Calculated properties

Compound & Symmetry & Case & expt. & Method & Result \\
\hline
FeCu$_3$ & P4/mmm & - & - & r2SCAN & √⟨v_F²⟩ 3.51 10⁵ m/s; difference in squared plasma frequency (majority spin minus minority spin) 0.0 eV² \\
TlSe$_3$Cl & P2 & - & - & r2SCAN+rVV10 & V/N 30 A^3/atom \\
KSi$_2$N$_3$ & C2/c & - & - & r2SCAN & electron band mass 0.86 m_0 \\
lithium hexahydridoplatinate(IV) (Li$_2$PtH$_6$) & Fm$\bar{3}$m & - & - & r2SCAN+rVV10 & formation energy from the elements -0.4 eV atom⁻¹ \\
Ta4ReC5 & R3m & - & - & r2SCAN & formation energy from the elements -0.4 eV atom⁻¹ \\
PbHfF$_6$ & Cmme & - & - & r2SCAN & V/N 14 A^3/atom \\
β-tungsten monoboride & Cmcm & - & superconducting temperature = 2.8 K (by magnetic measurements) & isotropic Eliashberg theory in PBEsol & isotropic Eliashberg T$_c$ 5.4 K \\
Na2PtS2 & Cmc21 & - & - & HSE06 & net magnetic moment μ 0.0 Bohr magnetons per atom \\
lithium tetrafluoroaluminate (LiAlF$_4$) & C2/c & - & - & r2SCAN & optical dielectric constant 1.83; minimum optical phonon frequency at q = 0 106 cm⁻¹; highest Γ-point phonon frequency including LO–TO splitting 764 cm⁻¹ \\
Ti$_2$ReGe$_2$ & P4/mbm & element: Ge & - & a learned potential, harmonic, on a structure that the potential relaxed and DFT didn't & frequency of the softest zone-centre optic mode with a machine-learning interatomic potential (negative when imaginary) 78 cm⁻¹; highest Γ-point phonon frequency without LO-TO splitting (machine-learning potential) 340 cm⁻¹; lowest vibrational wavenumber among modes that double the unit cell (machine-learned force field, negative when imaginary) -65 cm⁻¹; wavenumber of the largest imaginary mode from a machine-learned force field (written as negative, 0 if absent) -65 cm⁻¹; MLIP maximum phonon frequency 357 cm⁻¹ \\
SnPO3F & P1 & - & - & DD-r2SCANH with spin-orbit coupling & calculated energy gap 6.6 eV \\
Cs$_2$SnAs$_2$ & Ibam & temperature: 300 & - & Boltzmann equation in PET-OMAD, on a structure that the potential relaxed and DFT didn't & fractional contribution of the wave-like channel to κ$_{ph}$ at room temperature from the BTE using a machine-learning potential (MLP) 15 %; four-phonon scattering fraction for heat-carrying phonons at room temperature (BTE, MLIP) 16 %; Λ at κ$_{cum}$/κ$_L$ = 0.5 (MLP-based phonon BTE, 300 K) 4.9 nm \\
alpha-sodium hydroxide & Cmcm & - & - & a symmetry test for piezoelectricity & unsigned longitudinal piezoelectric modulus d in the c direction 0.0 pC/N; max. k_t² 0.0 %; maximum longitudinal piezoelectric strain coefficient 0.0 pC/N; maximum longitudinal piezoelectric stress coefficient 0.00 C/m2; maximum piezoelectric voltage constant g$_{33}$ 0 mV m/N; hydrostatic charge constant (d$_h$) 0.0 pC/N \\
HgH$_2$PO$_4$ & P2$_1$/c & - & - & HSE06+D3 & net magnetic moment μ 0.0 Bohr magnetons per atom \\
MoSeS & P-6m2 & - & - & r2SCAN & electron band mass 0.64 m_0 \\
TaNbSn & Cmcm & - & - & a learned potential, quasi-harmonic to first order, on a structure that the potential relaxed and DFT didn't & direction-averaged linear CTE at room temperature (MLIP) 7.3 10⁻⁶/K; mean linear thermal expansion coefficient from 300 to 1000 K predicted by a machine-learning potential 7.5 10⁻⁶/K; mean Grüneisen constant at room temperature using a machine-learned force field 1.75; MLIP-predicted isochoric thermal pressure coefficient at room temperature 3.70 MPa/K; linear thermal expansion coefficient along the a axis at room temperature from a machine-learning potential 6.2 10⁻⁶/K; α$_b$ (300 K, MLIP) 8.6 10⁻⁶/K \\
Pb$_2$Sb$_2$Te$_5$ & P$\bar{3}$m1 & - & - & r2SCAN+rVV10 & ρ 7.17 g/cm^3; energy relative to competing phases 10 meV/atom; cohesive energy E$_c$ 2.98 eV atom⁻¹ \\
rock-salt rubidium fluoride & - & - & formation enthalpy = -557.7 kJ/mol (B1, 298.15 K) & r2SCAN+rVV10 & formation energy from the elements -2.9 eV atom⁻¹ \\
BaCdOS & Pnma & - & - & r2SCAN & formation energy from the elements -1.9 eV atom⁻¹ \\
ScAuSi & P$\bar{6}$m2 & - & - & r2SCAN & ρ 8.46 g/cm^3; energy relative to competing phases -57 meV/atom; cohesive energy E$_c$ 4.83 eV atom⁻¹; density of states at the Fermi level 0.12 per eV per atom \\
indium bismuthide (InBi) & P4/nmm & - & - & vdW-DF3-opt2 & net magnetic moment μ 0.0 Bohr magnetons per atom \\
NaCdP & Pnma & - & - & r2SCAN & conduction-band density of states effective mass 0.08 m_0; smallest principal value of the conduction-band effective mass tensor 0.07 m_0; largest principal value of the conduction-band effective mass tensor 0.10 m_0; vertical energy gap from the conduction band edge to the next band up 0.51 eV; hole DOS mass 1.02 m_0; smallest principal effective mass of holes 0.33 m_0 \\
tantalum dioxide (TaO$_2$) & I4$_1$/amd & - & - & r2SCAN+rVV10 & formation energy from the elements -2.8 eV atom⁻¹ \\
Fe$_3$IrN & Pm$\bar{3}$m & - & - & PBE & net magnetic moment μ 1.6 Bohr magnetons per atom \\